{"formula": "VW3CN3", "sg": "Pmm2", "xc": "PET-OMat-S (machine-learned potential)", "ΔE_f [eV/atom]": -0.5}
{"formula": "SrAl2S4", "sg": "I422", "xc": "GW (G0W0@r2SCAN)", "calculated minimum vertical band gap [eV]": 5.802}
{"formula": "HgZn3S2Te2", "sg": "P3m1", "xc": "Stillinger-Weber (force field)", "stiffness matrix element C44 [GPa]": 23.58, "ν_VRH": 0.348, "polycrystalline longitudinal sound velocity [km/s]": 4.563, "transverse elastic wave velocity in the polycrystal [km/s]": 2.204, "Debye temperature from elastic constants [K]": 251.7}
{"formula": "MgCd2S3", "sg": "P3m1", "case": "-2% equibiaxial strain in (0001)", "xc": "MACE-MPA-0 (machine-learned potential)", "V/N [Å³ per atom]": 25}
{"formula": "LaPd4Zn", "sg": "Cmmm", "case": "-4.5% equibiaxial strain in (100)", "xc": "DFT (r2SCAN)", "calculated bandgap energy [eV]": 0.0}
{"formula": "MgTi5", "sg": "P-6m2", "case": "at 10 GPa", "xc": "optB88-vdW", "near-Fermi-level density of states (DOS, window half-width ≈ 0.2 eV) [states/eV per atom]": 1.002}
{"formula": "Cu2ZnSiS2Te2", "sg": "Fmm2", "xc": "DFT (LDA)", "G_H [GPa]": 31.31, "aggregate Young's modulus Y (VRH) [GPa]": 82.52, "ν_VRH": 0.318, "polycrystalline longitudinal sound velocity [km/s]": 4.698, "transverse elastic wave velocity in the polycrystal [km/s]": 2.429, "Debye temperature from elastic constants [K]": 292.9}
{"formula": "Be5Pt", "sg": "F-43m", "case": "+1.12% shear strain between [001] and [110]", "xc": "DFT (r2SCAN)", "lowest zone-center optical phonon frequency (negative if imaginary) [cm⁻¹]": 279.2}
{"formula": "B2 NiMn", "sg": "Pm-3m", "case": "uniaxial strain ε = +4.5% along [001]", "xc": "DFT-PBEsol", "near-Fermi-level density of states (DOS, window half-width ≈ 0.2 eV) [states/eV per atom]": 0.710, "average Fermi velocity [10⁵ m/s]": 3.469, "spin polarisation in the vicinity of the Fermi level [%]": -57.06, "largest on-site spin moment [μB]": 3.442, "E_strain [meV/atom]": 1.649, "uniaxial stress (tension positive) [GPa]": 0.807}
{"formula": "MgGaTlSe2Te2", "sg": "C2", "xc": "DFT-PBEsol", "V/N [Å³ per atom]": 30}
{"formula": "ScAl3N4", "sg": "Amm2", "case": "+2% equibiaxial strain in (010), other strain components zero", "xc": "PET-MAD-S 1.6 (machine-learned potential)", "E_strain [meV/atom]": 12.13, "mean in-plane stress σ_∥ (positive = tensile) [GPa]": 8.191}
{"formula": "MoCu2Al", "sg": "P4mm", "xc": "DFT-PBEsol", "Debye temperature from elastic constants [K]": 418.2}
{"formula": "CrNi4", "sg": "I4/m", "case": "lattice parameters set to MoNi4 values", "xc": "DFT (LDA)", "near-Fermi-level density of states (DOS, window half-width ≈ 0.2 eV) [states/eV per atom]": 1.349}
{"formula": "SrMg2H6", "sg": "P4/mmm", "xc": "PBE0", "calculated bandgap energy [eV]": 4.4}
{"formula": "PtTe", "sg": "R-3m", "xc": "N12-SX", "calculated bandgap energy [eV]": 0.0, "observed": "band gap 0 eV (a metal, no gap)"}
{"formula": "KAuSe2", "sg": "P4/mbm", "xc": "r2SCAN+D3(BJ)", "calculated bandgap energy [eV]": 1.0}
{"formula": "Zr2TiPt", "sg": "P4/mmm", "xc": "DFT (LDA)", "near-Fermi-level density of states (DOS, window half-width ≈ 0.2 eV) [states/eV per atom]": 0.941, "average Fermi velocity [10⁵ m/s]": 3.312, "G_H [GPa]": 51.65, "aggregate Young's modulus Y (VRH) [GPa]": 139.0, "stiffness matrix element C11 [GPa]": 204.9, "stiffness matrix element C12 [GPa]": 141.2}
{"formula": "Mo3Rh", "sg": "Pm-3n", "xc": "r2SCAN+SOC", "V/N [Å³ per atom]": 15}
{"formula": "wurtzite-derived Mg2PN3", "case": "+2% equibiaxial strain in (100)", "xc": "DFT-PBEsol", "V/N [Å³ per atom]": 11, "observed": "unstrained Mg2PN3 (Cmc21): volume 10.87 Å³/atom (diffraction)"}
{"formula": "D019 Fe3Sn", "sg": "P63/mmc", "case": "-1.2% equibiaxial strain in (0001)", "xc": "hybrid DFT (HSE06)", "net magnetization [Bohr magnetons per atom]": 2.1, "observed": "Fe3Sn (P63/mmc): net moment 1.7 μB/atom (at 2 K, by SQUID magnetometry, on a single crystal)"}
{"formula": "LiInS2", "sg": "R-3m", "xc": "PBEsol+D3", "lowest zone-center optical phonon frequency (negative if imaginary) [cm⁻¹]": 157.5}
{"formula": "TiW", "sg": "Pmm2", "xc": "SCAN", "V/N [Å³ per atom]": 16}
{"formula": "AgSiSb", "sg": "R3m", "xc": "PET-OMat-S (machine-learned potential)", "incompressibility [GPa]": 42}
{"formula": "Sc2Co3Ga", "sg": "R-3m", "case": "uniaxial strain ε = +0.5% along [1-100]", "xc": "hybrid DFT (HSE06)", "V/N [Å³ per atom]": 14}